First-principles data

Calculations on 1T-Gd2CBr2 with r2SCAN+rVV10 yield a V/N of 24.4 Å3/atom. With DFT (PBE), we obtain for La2Ir3Si (R-3m) a V/N of 18.9 Å3/atom. With r2SCAN+U, we obtain for Mn2FeNbO6 (R3) a V/N of 11.3 Å3/atom. With r2SCAN+rVV10, we obtain for K2SnBr6 (P-31m) a V/N of 35.5 Å3/atom. Calculations on AgAl2Te3Br (Cm) with r2SCAN+rVV10 yield a V/N of 32.0 Å3/atom. With r2SCAN meta-GGA, we obtain for K2Sr2W3O12 (P1) a V/N of 19.5 Å3/atom. Measurements on Nb2O5 (C2/c) find a volume of 11.91 Å³/atom (diffraction). With r2SCAN meta-GGA, we obtain for Nb2O5 (Cmmm) (spin polarization neglected) a V/N of 13.8 Å3/atom. Experimentally, V2O5 (Pmmn) has a volume of 12.65 Å³/atom (diffraction). With r2SCAN+U, we obtain for V2O5 (I213) a V/N of 29.1 Å3/atom. Calculations on EuGeO4H2 (I-42d) with r2SCAN meta-GGA yield a V/N of 11.2 Å3/atom. In the lab, TlAlF4 (P4/mmm) shows a volume of 13.87 Å³/atom (diffraction). Calculations on TlAlF4 (C2/c) with DFT-LDA yield a V/N of 12.8 Å3/atom. Measurements on Cs3SbS4 (Pnma) find a volume of 36.21 Å³/atom (298 K, diffraction). Calculations on Cs3SbS4 (Cmc21) with r2SCAN+rVV10 yield a V/N of 36.4 Å3/atom. With r2SCAN meta-GGA, we obtain for ScVBO4 (Pnma) a V/N of 9.9 Å3/atom. Calculations on RbCuZnS2 (I-4m2) with r2SCAN+rVV10 yield a V/N of 20.5 Å3/atom. With r2SCAN meta-GGA, we obtain for BaCrHO2 (Ama2) a V/N of 12.9 Å3/atom. With r2SCAN+rVV10, we obtain for Y(CO3)(OH)·H2O (Cmc21) a V/N of 9.0 Å3/atom. Calculations on YHSe (P-6m2) with HSE06 hybrid DFT yield a V/N of 16.5 Å3/atom.